- ordered GaSe0.625S0.375, 2D sheet: r²SCAN a 3.701 angstrom, cell parameter along the b axis 12.81 angstrom, mean nearest-neighbour (NN) spacing 2.390 angstrom, z_max − z_min of the atomic positions 4.838 angstrom, S–neighbour distance averaged over the 3 closest atoms 2.350 angstrom
- hcp metallic lithium in P63/mmc: PBE a 3.042 angstrom, density 0.573 g/cm³, mean nearest-neighbour (NN) spacing 3.042 angstrom, Li–neighbour distance averaged over the 12 closest atoms 3.053 angstrom; vs measured: a = 3.111 Å (hexagonal), density 0.544 g/cm³ (hcp, 78 K, X-ray diffraction)
- marcasite-type ruthenium diantimonide, substitutional Sn impurity at the Sb site, 1 in 16: PBEsol a 5.976 angstrom, cell parameter along the b axis 6.655 angstrom, cell length c 3.174 angstrom, average of the 6 shortest interatomic distances from the doping site 2.873 angstrom, volume change per atom 0.200 %
- InGa2AlSb4 in P1: r²SCAN a 4.422 angstrom, cell parameter along the b axis 7.654 angstrom, cell length c 7.662 angstrom
- MoWTa in Fmm2: LDA a 3.162 angstrom, cell parameter along the b axis 4.510 angstrom, cell length c 13.36 angstrom, density 16.06 g/cm³, mean nearest-neighbour (NN) spacing 2.702 angstrom, minimum interatomic distance 2.679 angstrom
- PtIrMn6 in P-6m2, under +1% of biaxial strain in the (0001) plane: PBE a 5.250 angstrom, cell length c 4.017 angstrom
- ordered Hg0.25Zn0.75S0.75Se0.25 in P3m1: PBE a 3.959 angstrom, cell length c 13.24 angstrom
- cubic double perovskite barium ferromolybdate, substitutional W impurity at the Mo site, 1 in 4: PBE a 8.147 angstrom, average of the 6 shortest interatomic distances from the doping site 1.953 angstrom, volume change per atom 0.287 %
- BiSb3Se2Te4 in Cm, substitutional Sn impurity at the Sb site (site 3 of 3), 1 in 9: PBE+D3(BJ) a 7.295 angstrom, cell parameter along the b axis 4.204 angstrom, cell length c 19.72 angstrom, average of the 6 shortest interatomic distances from the doping site 3.072 angstrom, volume change per atom -0.302 %
- CsCl-type RuZr: PBEsol a 3.232 angstrom; vs measured: a = 3.25 Å (diffraction)
- α-zirconium, Hf on a lattice site, 2.78% Hf: r²SCAN a 3.244 angstrom, cell length c 5.148 angstrom, average of the 12 shortest interatomic distances from the doping site 3.202 angstrom, volume change per atom -0.204 %
- Co6MoTa in P-6m2: PBEsol a 5.069 angstrom, cell length c 4.063 angstrom